Compound, Space group, Case, Theory, Remark, Result, observed
Mn₂Ga₅, "P4/mbm, No. 127", -, PET-OMat-S (machine-learned potential), -, volume 14.9 A^3/atom, "volume 15.19 Å³/atom (293 K, diffraction)"
LaRuIrAsP, "Imm2, No. 44", -, BLYP, -, D(E) averaged from about 0.4 eV below to about 0.4 eV above EF 0.536 states/eV per atom, -
SrCuO₆I, "P-31c, No. 163", -, mBEEF, -, D(E) averaged from about 0.4 eV below to about 0.4 eV above EF 0.552 states/eV per atom, -
Ge₄SSe₃, "Pm, No. 6", +1% uniaxial strain along [010], GW (G0W0 from PBE), -, theoretical band gap Eg 1.34 eV, "GeS0.25Se0.75 (alloy, Pnma): band gap 1.27 eV (nanostructure, diffuse reflectance)"
C₈H₁₈N₄O₆, "P2₁/c, No. 14", at 0.5 GPa, N12, -, hole conductivity effective mass (directional harmonic mean) 6.535 m₀, -
Hf₅NbAl₂C₄, "P3m1, No. 156", on the lattice of Ti5NbAl2C4, LDA, -, D(E) averaged from about 0.4 eV below to about 0.4 eV above EF 0.286 states/eV per atom, -
CoRh₆Au, "P4/mmm, No. 123", -, PET-OMat-S (machine-learned potential), not the ground state, ΔHf 0.11 eV/atom, -
Ba₂MnMoO₆, "Fm-3m, No. 225", -, HSE06, -, magnetization M 0.50 Bohr magnetons per atom, -